FeTi2O5 (space group Cmcm, orthorhombic) | DFT-HSE06 | computed band-gap energy 1.81 eV
Ba2IrO4 (space group I4/mmm) | r²SCAN+rVV10 | G-modulus 59 GPa | modulus of elasticity 154 GPa
Mg2CdSe3 (space group Cc, monoclinic) | r²SCAN+rVV10 | ρ 4.11 g/cm3 | ΔE vs. competing phases 17 meV atom⁻¹ | atomization energy per atom 3.39 eV per atom
Sc4In2O (space group I4/mmm, tetragonal), (001) slab | DFT-r2SCAN (remark: on (001), with the saddle 0.06 eV below the gas) | r2SCAN NH3(g) dissociative chemisorption barrier 0.00 eV
Ca5Bi3O (space group P63/mcm, hexagonal), (0001) slab | DFT-r2SCAN | surface formation energy 0.48 J m-2
AgCuGa2O4 (space group P-6m2, hexagonal), boron at an interstitial site (B(i)) | r²SCAN, against HSE06's band edges | distance of the deepest charge transition level from the closer band edge 0.50 eV
Mn2Si (space group P63/mmc) | DFT-r2SCAN | cell volume per atom 12.7 Å³ per atom
CaRhAs2 (space group Pnma, orthorhombic) | DFT-r2SCAN | net spin moment 0.00 μB per atom
Hf3C2 (space group Fddd, orthorhombic), (103) slab | DFT-r2SCAN | work function 3.53 eV
HoZr3Ir2 (space group Pmc21, orthorhombic), (121) slab | DFT-r2SCAN | surface formation energy 1.72 J m-2
ThRh3As2 (space group C2/m, monoclinic), (001) slab | DFT-r2SCAN | work function 3.06 eV
Bi2SeS2 (space group Pnma) | DFT-HSE06 | computed band-gap energy 1.86 eV
LaSnH (space group Cmcm, orthorhombic) | DFT-HSE06 | computed band-gap energy 0.00 eV
Sr2Sn (space group Pnma), (001) surface | DFT-r2SCAN | valence band maximum below the vacuum level 2.58 eV
α-Al2O3 | DFT-r2SCAN | ε∞ (r2SCAN) 3.06; vs measured: electronic permittivity = 3.1 (single crystal, 300 K)
Ga2SiSe (space group I-42d, tetragonal), (110) slab | HSE06, as a correction to r²SCAN+rVV10 (remark: about 0.5 eV less on a face of like energy) | ionization energy (HSE06) 5.37 eV | HSE06 electron affinity 3.57 eV
Mg2PN3 (space group Cmc21) | QSGW with the vertex | fundamental gap from vertex-corrected quasiparticle self-consistent GW 6.22 eV | minimum direct band gap from QSGW with vertex corrections 7.09 eV; vs measured: band gap = 5.3 eV (powder, N K-edge X-ray emission and absorption spectroscopy)
Sr2AgAuO4 (space group C2/m, monoclinic) | DFT-HSE06 | computed band-gap energy 2.77 eV
HgCdTeSe (space group R3m, rhombohedral) | QSGW | computed band-gap energy 0.66 eV
ScPtCu2 (space group Pmmn, orthorhombic), slab: large | RPBE (remark: −3.74 eV on another face) | RPBE adsorption energy of O relative to that of OOH -3.21 eV
BaAgTeF (space group P4/nmm, tetragonal), (101) slab | r²SCAN+rVV10 | surface formation energy 0.63 J m-2
cubic TiS2 (space group Fd-3m, cubic) | r²SCANh | computed direct gap Eg^dir 0.27 eV | ρ 3.15 g/cm3 | ΔE vs. competing phases 19 meV atom⁻¹; vs measured: TiS2 (P-3m1): density = 3.22 g/cm³ (approximate)
Ag2CdSiSeS3 (space group Cm, monoclinic) | DFT-HSE06 | cell volume per atom 23.3 Å³ per atom
orthorhombic perovskite KNbO3 | DFT-r2SCAN (remark: no self-trapped carrier was found) | EST (electron) 0.00 eV